Benchmark for DyNi10Si2 (P4/nmm)

### Lattice constant c
| source | value | notes |
|---|---|---|
| expt. | 4.66 Å | diffraction |
| DFT (PBE) | 4.664 Å | calculated |

### Volume
| source | value | notes |
|---|---|---|
| expt. | 12.00 Å³/atom | diffraction |
| DFT (PBE) | 11.94 Å³/atom | calculated |
| DFT (r2SCAN) | 11.66 Å³/atom | calculated |

### Lattice constant a
| source | value | notes |
|---|---|---|
| expt. | 8.183 Å | diffraction |
| DFT (PBE) | 8.158 Å | calculated |